Computed values

Crystal, Symmetry, System, Functional, Remark, Result, experiment
Ta4Mo3 intermetallic, P6/mmm, -, PET-OMat-S (machine-learned potential), -, elastic constant C44 57.63 GPa; highest zone-centre vibration of the computed cell 331.3 cm⁻¹; Poisson's ratio (Hill average) 0.346; longitudinal speed of sound in a polycrystal 4.732 km/s; transverse speed of sound in a polycrystal 2.296 km/s; elastic Debye temperature 295.1 K, -
Pt3Pd2 intermetallic, P-3m1, -, RPA@r2SCAN, -, formation energy -0.02 eV per atom, -
Ba2SrRuO6 (barium strontium ruthenium oxide), I4/m, -0.5% biaxial strain parallel to (001), r2SCAN+D3(BJ), not the ground state, density of states within about 0.2 eV of the Fermi level 0.448 states/eV per atom; spin polarisation near the Fermi level 100 %; largest spin moment on one atom 1.197 μB, -
Ni3Ge (nickel germanide), P63/mmc, using the Ni3Sn cell parameters, HSE06, -, computed band gap 0.00 eV, -
CaGaSiN, P4/nmm, -, PET-OMAD-S (machine-learned potential), -, volume 16.6 Å³ per atom, -
Mg2Zn2Se3Te, R3m, -, HSE06, -, computed smallest direct gap 1.787 eV; hole mass (harmonic mean over directions) 0.343 m_e, -
Ca2CdNSb, P4/mmm, using the Ca2ZnNSb cell parameters, HSE06, -, lowest optical phonon at the zone centre (negative if imaginary) -46.70 cm⁻¹, -
Zr2CS, R3m, -, WC, -, computed band gap 0.00 eV, "Zr2CS (211 MAX phase, hexagonal, P63/mmc): band gap = 0 eV (metallic, no gap)"
In3BN2P2, P-4m2, +1.5% biaxial strain parallel to (001), PBEsol+D3, -, computed band gap 0.00 eV, -
Al4SiC4, P63mc, "+3% uniaxial strain along [1-100], other dimensions held", HSE06, -, "computed smallest direct gap 2.543 eV; energy relative to the unstrained cell 11.40 meV/atom; uniaxial stress, positive in tension 10.60 GPa", "unstrained Al4SiC4 (hexagonal wurtzite-type Al4SiC4, P63mc): smallest direct gap = 3.2 eV (phase modulated spectroscopic ellipsometry)"
Cu2InGaO4 (copper indium gallium oxide), P2/m, -, PET-OMAD-S (machine-learned potential), -, bulk modulus 146 GPa, -
ordered Mg0.75Cd0.25O, Cmmm, -, BEEF-vdW, without LO-TO splitting, highest zone-center phonon 557 cm⁻¹, -
ZnCdGe2P3As, P1, using the ZnCdSi2P3As cell parameters, HISS, -, computed smallest direct gap 2.112 eV, -
Tl2SnPbSe3 (thallium tin lead selenide), Cm, using the Tl2SnPbS3 cell parameters, PET-MAD-S 1.6 (machine-learned potential), without LO-TO splitting, highest zone-center phonon 172 cm⁻¹, -
dicopper tin trisulfide, Imm2, -, r2SCAN, -, lowest optical phonon at the zone centre (negative if imaginary) 65.18 cm⁻¹, -
CdZn3SeTe3, Amm2, -, HSE06, -, computed band gap 1.75 eV, -
LiPbNO, R3m, -, PBEsol, -, formation energy -0.45 eV per atom, -
TlZnInI2Br4, C2, -, PET-OMAD-S+D3(BJ) (machine-learned potential), -, bulk modulus 23 GPa, -
TiCuAl3 intermetallic, P3m1, -, WC, -, density of states within about 0.2 eV of the Fermi level 0.610 states/eV per atom, -
SrAl5 intermetallic, F-43m, -, r2SCAN, doubtful, density of states within about 0.2 eV of the Fermi level 0.527 states/eV per atom, -
Ni2In3, P-3m1, +1.6% uniaxial strain along [11-20], AM05, -, density of states within about 0.2 eV of the Fermi level 0.344 states/eV per atom, -
La2YGa intermetallic, P4/mmm, -, HSE06, -, formation energy -0.28 eV per atom, -
Ca3NSb, P63/mmc, -, PBEsol, doubtful, mean electronic relative permittivity 10.00; long-wavelength refractive index (mean over directions) 3.163, -
In6NP2As3, P3m1, +1% biaxial strain parallel to (0001), LC-ωPBE, -, "computed smallest direct gap 3.930 eV; energy relative to the unstrained cell 2.541 meV/atom; mean in-plane stress, positive in tension 1.676 GPa", -
K4Na2PAs, P-6m2, -, PET-OMat-S (machine-learned potential), -, volume 32.4 Å³ per atom, -
CaWO4, I41/a, -3% uniaxial strain along [001], HSE06, -, lowest optical phonon at the zone centre (negative if imaginary) 91.37 cm⁻¹, -
B19 TiPt, Pmma, -1% biaxial strain parallel to (001), PBEsol, -, lowest optical phonon at the zone centre (negative if imaginary) 70.68 cm⁻¹, -
Co2HfSi2 (cobalt hafnium silicide), I4/mmm, -, r2SCAN, -, "density of states within about 0.2 eV of the Fermi level 0.428 states/eV per atom; Drude plasma energy (mean over directions) 4.509 eV; Drude plasma energy (in the basal plane) 3.759 eV; Drude plasma energy (along c) 5.721 eV; resistivity times mean free path, ρλ (mean over directions) 12.83 10⁻¹⁶ Ω m²; resistivity times mean free path, ρλ (in the basal plane) 17.18 10⁻¹⁶ Ω m²", -
elemental silver, Fm-3m, -1.5% biaxial strain parallel to (111), HSEsol, -, density of states within about 0.2 eV of the Fermi level 0.229 states/eV per atom; mean Fermi velocity 16.31 10⁵ m/s, -
Cs3NaAu2AsP, Pm, -, OFR2, -, formation energy -0.48 eV per atom, -
ordered Sc0.25Al0.75N, R3m, +0.75% biaxial strain parallel to (0001), r2SCAN, -, computed band gap 3.51 eV, -
ordered Cs0.5Na0.5H, R3m, -, B3LYP, -, computed smallest direct gap 4.015 eV, -